DFT results

compound & space group & functional & cell volume per atom [Å^3/atom] & expt. \\
\hline
calcite-type aluminum orthoborate & - & r2SCAN & 7.9 & volume = 7.91 Å³/atom (diffraction) \\
Na$_3$MoO$_3$N & Pmn2$_1$ & PBE & 16.4 & volume = 15.96 Å³/atom (diffraction) \\
Ta$_3$MnNi$_2$Si$_3$ & Amm2 & r2SCAN & 13.6 & - \\
RbScInSe$_3$ & C2/m & HSE06 & 34.6 & - \\